DFT results

In experiments on F6 Li2 Ti1 (P42/mnm), the volume is 10.64 Å³/atom (diffraction). Calculations on F6 Li2 Ti1 (I4/mmm) with r2SCAN+rVV10 yield a cell volume per atom of 13 A^3/atom.
Calculations on Ca2PtPb (P4/mmm) with r²SCAN yield a cell volume per atom of 25 A^3/atom.
With HSE06+D3, we obtain for Bi2Hg5Si4F36 (R-3) a cell volume per atom of 13 A^3/atom.
With r²SCAN, we obtain for Cu5 Ga3 S7 (Cm) (spin-restricted) a cell volume per atom of 18 A^3/atom.